First-principles data

compound & space group & system & method & remark & result & measured \\
\hline
Pb$_{4}$S$_{2}$SeTe & #160 & under biaxial strain of -3% in the (0001) plane & PBE & - & strain normal to the (0001) plane 3.046 % & - \\
Ge$_{3}$SiC$_{2}$ & #156 & - & PBEsol & - & density of states within about 0.2 eV of the Fermi level 0.297 states/eV per atom & - \\
1T-titanium disulphide & - & - & HSE06 & - & calculated band gap 0.59 eV & optical gap 0.7 eV (C6 (CdI2 type), 298 K, near-stoichiometric, slightly Ti-rich) \\
HgZnSeTe & #160 & - & Stillinger-Weber (force field) & - & volume 27.7 Å³ per atom & - \\
VNb$_{4}$RuN$_{6}$ & #156 & - & PBE & doubtful: it includes the strain energy of another functional's geometry & formation energy -0.67 eV per atom & - \\
nickel monogermanide & #198 & - & PET-OMat-S (machine-learned potential) & - & formation energy -0.17 eV per atom & - \\
cubic lanthanum aluminium oxide & - & - & PET-OMat-S (machine-learned potential) & without LO-TO splitting & highest zone-center phonon frequency 645 cm⁻¹ & - \\
cubic cadmium monosulfide & #216 & - & LDA & - & calculated band gap 0.71 eV & band gap 2.5 eV (cubic, direct) \\
FeCoPd2 & I-4m2 & - & EAM (force field) & - & lowest optical phonon at the zone centre (negative if imaginary) 154.5 cm⁻¹ & - \\
Bi$_{2}$Zn$_{3}$S$_{2}$Cl$_{8}$ & #12 & - & LDA & - & bulk modulus 52 GPa & - \\
In$_{2}$SeS & #187 & - & LDA & - & hole mass (harmonic mean over directions) 0.149 m_e & - \\
diindium trisulfide & #9 & - & PBE & - & volume 28.1 Å³ per atom & In2S3 (R-3c): volume 21.83 Å³/atom (diffraction) \\
BaMnPBi & I4/mmm & - & TPSS & - & largest spin moment on one atom 3.510 μB & - \\
dicobalt silicide & #194 & - & PBEsol & - & density of states within about 0.2 eV of the Fermi level 0.891 states/eV per atom & - \\
Ti$_{4}$Nb$_{5}$HfSi$_{6}$ & #38 & in the unit cell of HfZr$_{5}$Ti$_{4}$Si$_{6}$ & PBEsol & - & calculated band gap 0.00 eV & - \\
ZrYNO$_{2}$ & #51 & - & HSE06@PBE & - & calculated smallest direct gap 2.384 eV & - \\